In3Sn2 (Fmmm), +2.4% biaxial strain in the (001) plane by DFT (PBEsol) → V/N 26.2 Å3/atom
Ca2ZrPbO6 (calcium zirconium lead oxide) (P4/mmm, tetragonal) by SevenNet-l3i5 (machine-learned potential) → V/N 14.8 Å3/atom
YNiSb (F-43m) by DFT (PBE) → V/N 21.5 Å3/atom [experiment: volume 20.96 Å³/atom (diffraction)]
NiAs-type MnSb (P63/mmc), +1% biaxial strain in the (0001) plane by SevenNet-0 (machine-learned potential) → V/N 20.6 Å3/atom [experiment: unstrained MnSb (P63/mmc): volume 21.26 Å³/atom (diffraction)]
Ni (Fm-3m) by DFT (PBEsol) → V/N 10.4 Å3/atom [experiment: volume 10.94 Å³/atom (293 K, diffraction)]
CrNi3Tl2Se4 (chromium nickel thallium selenide) (P-4m2, tetragonal) by DFT (PBE) → V/N 21.7 Å3/atom
CrNbS4 (chromium niobium sulfide) (P-6m2, hexagonal) by r²SCAN+rVV10 (remark: doubtful) → V/N 17.9 Å3/atom
MoSiC2 (P3m1, trigonal), -1.5% uniaxial strain along [0001] by r2SCAN meta-GGA → V/N 11.5 Å3/atom
FeVN2Cl2 (P-6m2) by rev-vdW-DF2 → V/N 15.3 Å3/atom
ordered In0.5Al0.5Te (R-3m, rhombohedral), +2.4% uniaxial strain along [11-20] by DFT (PBE) → V/N 29.4 Å3/atom
Cd2HgS2Te (P3m1, trigonal) by Stillinger-Weber (force field) → V/N 27.5 Å3/atom
intermetallic LiMg2Ag (Fm-3m, cubic) by r2SCAN meta-GGA → V/N 18.2 Å3/atom
Ga4Al2SbAs5 (P3m1, trigonal) by DFT (PBEsol) → V/N 23.8 Å3/atom
ordered Ta1.5Nb1.5RuC2 (P-3m1, trigonal), -2% uniaxial strain along [1-100] by DFT (PBE) → V/N 13.0 Å3/atom
Hf3S2Se3Te (P3m1, trigonal) by PBE+D3(BJ) → V/N 23.9 Å3/atom
Ti4CoAl7 (Imm2), -3% biaxial strain in the (001) plane by EAM (force field) → V/N 16.3 Å3/atom
Sn3PtS8 (tin platinum sulfide) (R-3m, rhombohedral) by PET-MAD-S 1.6 (machine-learned potential) → V/N 23.0 Å3/atom
Ti2Si3C5 (P3m1, trigonal), -1% uniaxial strain along [0001] by DFT (PBEsol) → V/N 11.3 Å3/atom
Nb4CN3 (Imm2, orthorhombic), +3.6% uniaxial strain along [010] by DFT (PBEsol) → V/N 11.0 Å3/atom
CsKBr2 (P-3m1), -0.75% biaxial strain in the (0001) plane by r2SCAN meta-GGA → V/N 41.6 Å3/atom
Nb3WO8 (Immm) by DFT (PBEsol) → V/N 11.5 Å3/atom
ordered Hf0.5Ti0.5O2 (P2_1/m, monoclinic), at 3 GPa by DFT (PBE) → V/N 10.7 Å3/atom
NaMgF3 (sodium magnesium fluoride) (Pm-3m, cubic) by DFT (PBEsol) → V/N 11.9 Å3/atom [experiment: NaMgF3 (Pnma): volume 11.18 Å³/atom (150 K, diffraction)]
AgLiO (P4/mmm) by DFT (PBEsol) → V/N 11.9 Å3/atom